DFT results

Calculations on NaSn2SbS4 (Cm) with r2SCAN meta-GGA yield a magnetic moment of 0.00 μ_B/atom.

With r2SCAN meta-GGA, we obtain for Zn₂SnGeN₄ (Pmn2₁, no. 31) a magnetic moment of 0.00 μ_B/atom.

Calculations on Cs₂PoSeS (Imm2, no. 44) with r2SCAN meta-GGA (remark: without LO-TO splitting) yield a highest-frequency Γ mode without LO–TO splitting of 221 cm^-1.

Calculations on KMn₂SbSe (I4mm, no. 107) with r²SCAN, averaged at 300 K yield an average hole effective mass of 0.42 mₑ.

With r2SCAN meta-GGA, we obtain for perovskite-type RbTaO₃ (remark: without LO-TO splitting) a highest-frequency Γ mode without LO–TO splitting of 485 cm^-1.

With HSE06 hybrid DFT, we obtain for LiTiNiGa (F4̄3m, no. 216) a calculated smallest valence-to-conduction band separation at the same k-point of 1.59 eV.

With r²SCAN+rVV10, we obtain for AgBi2 (I4/mcm) a V/N of 26.1 Å³/atom.

Calculations on Ba₂As₃P₄Br (P2₁/m, no. 11) with r²SCAN+rVV10 yield a magnetic moment of 0.00 μ_B/atom.

With r2SCAN meta-GGA, we obtain for LaCuPO (P4/nmm, no. 129) a square root of the Fermi-surface average of v_F² of 4.60 10⁵ m/s and an intermediate-to-minimum plasma frequency ratio of 6.4.

Calculations on KTaSiS5 (P1) with r²SCAN+rVV10 yield a theoretical density of 3.63 g/cm^3, a decomposition energy (negative if stable) of -8 meV per atom and a cohesion energy of 4.81 eV per atom.

With r2SCAN meta-GGA, we obtain for Si2N3H (Cmc21) a heat of formation of -1.09 eV per atom.

With r²SCAN+rVV10, we obtain for NaGaBrCl₃ (Cm, no. 8) a theoretical density of 2.86 g/cm^3, a decomposition energy (negative if stable) of 26 meV per atom and a cohesion energy of 3.15 eV per atom.

With r²SCAN+rVV10, we obtain for Ga₂Al₂SbAs₃ (Fmm2, no. 42) a theoretical density of 4.66 g/cm^3, a decomposition energy (negative if stable) of 42 meV per atom and a cohesion energy of 3.62 eV per atom.

Calculations on CsHS₂O₇ (P1̄, no. 2) with r2SCAN meta-GGA yield a theoretical density of 2.91 g/cm^3, a decomposition energy (negative if stable) of -13 meV per atom and a cohesion energy of 4.14 eV per atom.

Experiment gives BiSCl (Pnma) a formation enthalpy of -207.5 kJ/mol (powder, 298 K, decomposition pressure measurements). With r²SCAN+rVV10, we obtain for BiSCl (Pmmn, no. 59) a heat of formation of -0.77 eV per atom.

Calculations on CsRb₂Ag₃Sb₂ (R3m, no. 160) with r2SCAN meta-GGA yield a theoretical density of 5.09 g/cm^3, a decomposition energy (negative if stable) of 29 meV per atom and a cohesion energy of 2.39 eV per atom.